Simulation summary

When the (001) facet of zinc metasilicate (ZnSiO₃) (#12) (11.0 Å film) is calculated with WC (remark: doubtful: it includes the strain energy of another functional's geometry), the surface energy σ is 0.9 J/m². When the (112̄0) facet of GaInS₃ (#161) (9.5 Å film) is calculated with DFT (PBEsol), the electron affinity (EA) is 5.4 eV. When neutral antisite Zr on the Al sublattice (site 1 of 3) in D023 zirconium trialuminide (#139) (40-atom cell) is calculated with DFT-LDA, the mean density of states in a window of roughly ±0.4 eV centred on E_F is 0.374 states/eV per atom. When S on the Ge site in ordered Si₀.₅Ge₀.₅ (#44) (1 in 16) is calculated with DFT (PBEsol), the unit-cell parameter a is 3.897 Å, the lattice constant b is 6.778 Å, the lattice parameter c is 6.621 Å, the average distance from the impurity site to the 4 nearest atoms is 2.563 Å and the ΔV_atom/V_atom is -3.619 %. Experiment gives BN (P63/mmc) a formation enthalpy of -250.7 kJ/mol (powder, 298.15 K, fluorine bomb calorimetry). When boron nitride (BN) (#42) is calculated with rev-vdW-DF2, the E_form is -1.4 eV/atom. When a free-standing 2D crystal of GaSbSe₂Te (#160) (3 layers) is calculated with PBE+D3(BJ), the N(E_F) is 0.139 states/eV per atom. When CuAu-ordered Al₀.₅Ga₀.₅N is calculated with r2SCAN meta-GGA, the average volume per atom is 11 Å³/atom. We ran DFT (PBEsol) on a (100) surface slab of Ga₅W₂ (about 14 Å thick) and found that its mean density of states in a window of roughly ±0.2 eV centred on E_F is 0.540 states/eV per atom. When niobium disulfide (NbS₂) (#136) is calculated with DFT (PBE), the mean density of states in a window of roughly ±0.2 eV centred on E_F is 0.496 states/eV per atom. We ran DFT (PBE) on GeHgSe₂ (#31) (remark: doubtful: it relaxed to a cell whose proportions differ from the given one's by over 8%) and found that its electron effective mass m* is 0.33 mₑ. We ran HSE06 hybrid DFT on the (001) facet of rock-salt cadmium oxide (7.1 Å film) and found that its electron affinity (EA) is 4.6 eV. When the (010) surface of SnSi3 (Fmm2) (19.2 Å film, hydrogen-capped) is calculated with DFT (PBEsol), the electron affinity (EA) is 4.0 eV. We ran PET-OMat-S (machine-learned potential) on AlBr₅ClSc (#1) and found that its B_0 is 24 GPa. We ran r2SCAN meta-GGA on GeO₈Si₂Ti (#5) and found that its average volume per atom is 16 Å³/atom. We ran DFT (PBEsol) on the (010) facet of magnesium germanium arsenide (MgGeAs₂) (#33) (8.4 Å film) and found that its surface energy σ is 0.5 J/m². We ran DFT (PBE) on the (110) facet of barium disilicide (BaSi₂) (#141) (8.3 Å film) and found that its workfunction is 3.1 eV.